Simulation summary

zinc blende HgSe (F-43m, No. 216), at the lattice parameters of CdSe / PBEsol / shear modulus (VRH average): 13.23 GPa / modulus of elasticity (Hill average): 36.89 GPa / second-order elastic constant C11: 67.14 GPa / second-order elastic constant C12: 53.91 GPa / second-order elastic constant C44: 20.97 GPa / VRH Poisson's ratio: 0.395 [expt.: unstrained HgSe (F-43m): shear modulus 14.8 GPa (isotropic average of measured elastic constants), C11 59.5 GPa (single crystal, 298 K), C12 51 GPa (single crystal), C44 23 GPa (single crystal), Poisson's ratio 0.361 (isotropic average of measured elastic constants)]
Pb5CdTe6 (C2/m, No. 12) / PET-MAD-S 1.6 (machine-learned potential) / shear modulus (VRH average): 18.61 GPa / modulus of elasticity (Hill average): 48.19 GPa / VRH Poisson's ratio: 0.295 / longitudinal wave speed c_L in a polycrystal: 2.861 km/s / transverse elastic wave velocity in the polycrystal: 1.543 km/s / Θ_D (elastic): 158.5 K
InAlO3 (R32, No. 155) / PBE / shear modulus (VRH average): 84.43 GPa / modulus of elasticity (Hill average): 220.2 GPa / second-order elastic constant C11: 331.1 GPa / second-order elastic constant C12: 157.4 GPa / second-order elastic constant C13: 108.7 GPa
GeSi7 (Pm, No. 6) / PET-OMat-S (machine-learned potential) / shear modulus (VRH average): 59.74 GPa / modulus of elasticity (Hill average): 144.3 GPa / VRH Poisson's ratio: 0.207 / Vickers hardness predicted by an empirical model: 9.021 GPa / longitudinal wave speed c_L in a polycrystal: 7.754 km/s / transverse elastic wave velocity in the polycrystal: 4.712 km/s
C40 NbSi2 (P6422) / PET-OMat-S (machine-learned potential) / shear modulus (VRH average): 122.8 GPa / modulus of elasticity (Hill average): 297.2 GPa / second-order elastic constant C11: 321.3 GPa / second-order elastic constant C12: 72.82 GPa / second-order elastic constant C13: 93.17 GPa / second-order elastic constant C33: 388.0 GPa [expt.: shear modulus 153.2 GPa (single crystal, resonant ultrasound spectroscopy), Young's modulus 362 GPa, C11 380.2 GPa (single crystal, resonant ultrasound spectroscopy), C12 75.9 GPa (single crystal, resonant ultrasound spectroscopy), C13 88.3 GPa (single crystal, resonant ultrasound spectroscopy), C33 468 GPa (single crystal, resonant ultrasound spectroscopy)]
GaAl6PAs6 (Imm2, No. 44) / PET-OMAD-S+D3(BJ) (machine-learned potential) / shear modulus (VRH average): 36.97 GPa / modulus of elasticity (Hill average): 95.08 GPa / VRH Poisson's ratio: 0.286 / Vickers hardness predicted by an empirical model: 5.583 GPa / longitudinal wave speed c_L in a polycrystal: 5.649 km/s / transverse elastic wave velocity in the polycrystal: 3.094 km/s
anatase (TiO2) / GFN1-xTB (tight binding) / shear modulus (VRH average): 41.19 GPa / modulus of elasticity (Hill average): 111.4 GPa / ΔE relative to C2/m: 76.73 meV/atom [expt.: TiO2 (rutile, P42/mnm): shear modulus 113.1 GPa, Young's modulus 283 GPa (ceramic)]
Li4AuCuSb2 (R3m) / PET-OMat-S (machine-learned potential) / shear modulus (VRH average): 19.74 GPa / modulus of elasticity (Hill average): 52.74 GPa / second-order elastic constant C11: 98.00 GPa / second-order elastic constant C12: 37.14 GPa / second-order elastic constant C13: 24.69 GPa / second-order elastic constant C33: 113.5 GPa
RuSi (P213), on the lattice of CoSi / MACE-MPA-0 (machine-learned potential) / shear modulus (VRH average): 207.0 GPa / modulus of elasticity (Hill average): 541.1 GPa / second-order elastic constant C11: 720.5 GPa / second-order elastic constant C12: 341.4 GPa / second-order elastic constant C44: 219.5 GPa
NbWSi (P-62m, No. 189) / PET-OMat-S (machine-learned potential) / shear modulus (VRH average): 110.2 GPa / modulus of elasticity (Hill average): 283.6 GPa / second-order elastic constant C11: 374.9 GPa / second-order elastic constant C12: 157.0 GPa / second-order elastic constant C13: 160.5 GPa / second-order elastic constant C33: 301.3 GPa
6H-ZnS, initially P63mc, polymorph 1 / LDA / shear modulus (VRH average): 35.20 GPa / modulus of elasticity (Hill average): 92.82 GPa / second-order elastic constant C11: 135.8 GPa / second-order elastic constant C12: 66.27 GPa / second-order elastic constant C13: 52.91 GPa [expt.: ZnS (phase not stated): shear modulus 33 GPa (ceramic, 293 K, polycrystal average computed from measured single-crystal data), Young's modulus 74 GPa (standard grade)]
In4Ga2P3As3 (Cm, No. 8) / PET-OMat-S (machine-learned potential) / shear modulus (VRH average): 31.36 GPa / modulus of elasticity (Hill average): 79.35 GPa / VRH Poisson's ratio: 0.265 / Vickers hardness predicted by an empirical model: 4.735 GPa / longitudinal wave speed c_L in a polycrystal: 4.485 km/s / transverse elastic wave velocity in the polycrystal: 2.535 km/s
Li2PbO2 (C2/c) / MACE-MPA-0 (machine-learned potential) / shear modulus (VRH average): 12.63 GPa / modulus of elasticity (Hill average): 34.34 GPa / VRH Poisson's ratio: 0.359 / longitudinal wave speed c_L in a polycrystal: 3.212 km/s / transverse elastic wave velocity in the polycrystal: 1.505 km/s / Θ_D (elastic): 204.2 K
ScIn4GaN6 (P3m1) / SevenNet-0 (machine-learned potential) / shear modulus (VRH average): 48.41 GPa / modulus of elasticity (Hill average): 128.5 GPa / second-order elastic constant C11: 191.2 GPa / second-order elastic constant C12: 94.54 GPa / second-order elastic constant C13: 86.89 GPa / second-order elastic constant C33: 196.7 GPa
HgZn3Se2Te2 (Pm, No. 6) / Stillinger-Weber (force field) / shear modulus (VRH average): 25.89 GPa / modulus of elasticity (Hill average): 68.59 GPa / VRH Poisson's ratio: 0.325 / longitudinal wave speed c_L in a polycrystal: 3.976 km/s / transverse elastic wave velocity in the polycrystal: 2.026 km/s / Θ_D (elastic): 226.3 K
MnNiC2O6 (R-3, No. 148) / PBEsol / shear modulus (VRH average): 56.79 GPa / modulus of elasticity (Hill average): 148.1 GPa / second-order elastic constant C11: 253.3 GPa / second-order elastic constant C12: 102.0 GPa / second-order elastic constant C13: 81.88 GPa / second-order elastic constant C33: 146.2 GPa
Sn4Ge3Si3 (Imm2, No. 44) / PET-OMAD-S (machine-learned potential) / shear modulus (VRH average): 27.56 GPa / modulus of elasticity (Hill average): 71.16 GPa / VRH Poisson's ratio: 0.291 / Vickers hardness predicted by an empirical model: 4.162 GPa / longitudinal wave speed c_L in a polycrystal: 4.364 km/s / transverse elastic wave velocity in the polycrystal: 2.370 km/s
NbMo3 (Cmmm, No. 65) / SevenNet-l3i5 (machine-learned potential) / shear modulus (VRH average): 38.35 GPa / modulus of elasticity (Hill average): 109.3 GPa / VRH Poisson's ratio: 0.425 / longitudinal wave speed c_L in a polycrystal: 5.519 km/s / transverse elastic wave velocity in the polycrystal: 1.995 km/s / Θ_D (elastic): 265.5 K
SnSSe (P3m1, No. 156), at the lattice parameters of ZrSSe / rev-vdW-DF2 / shear modulus (VRH average): 22.83 GPa / modulus of elasticity (Hill average): 58.41 GPa / second-order elastic constant C11: 132.9 GPa / second-order elastic constant C12: 40.31 GPa / second-order elastic constant C13: 21.22 GPa
RuCoInAl (P4mm, No. 99) / MACE-MPA-0 (machine-learned potential) / shear modulus (VRH average): 71.55 GPa / modulus of elasticity (Hill average): 184.0 GPa / second-order elastic constant C11: 216.5 GPa / second-order elastic constant C12: 95.59 GPa / second-order elastic constant C13: 115.5 GPa / second-order elastic constant C33: 201.5 GPa
FeCoNiPb (F-43m, No. 216) / EAM (force field) / shear modulus (VRH average): 4.72 GPa / modulus of elasticity (Hill average): 13.98 GPa / second-order elastic constant C11: 127.4 GPa / second-order elastic constant C12: 126.4 GPa / second-order elastic constant C44: 13.35 GPa / VRH Poisson's ratio: 0.482
Hf2VN3 (I4/mmm, No. 139) / MACE-MPA-0 (machine-learned potential) / shear modulus (VRH average): 116.5 GPa / modulus of elasticity (Hill average): 304.7 GPa / second-order elastic constant C11: 437.8 GPa / second-order elastic constant C12: 181.8 GPa / second-order elastic constant C13: 176.6 GPa / second-order elastic constant C33: 428.7 GPa
In3GaTeSe3 (P3m1, No. 156) / PET-MAD-S 1.6+D3(BJ) (machine-learned potential) / shear modulus (VRH average): 15.41 GPa / modulus of elasticity (Hill average): 39.02 GPa / second-order elastic constant C11: 69.14 GPa / second-order elastic constant C12: 21.38 GPa / second-order elastic constant C13: 10.95 GPa / second-order elastic constant C33: 38.72 GPa
Al2NP (P3m1) / PBE / shear modulus (VRH average): 51.37 GPa / modulus of elasticity (Hill average): 133.1 GPa / second-order elastic constant C11: 165.6 GPa / second-order elastic constant C12: 84.75 GPa / second-order elastic constant C13: 62.37 GPa / second-order elastic constant C33: 231.7 GPa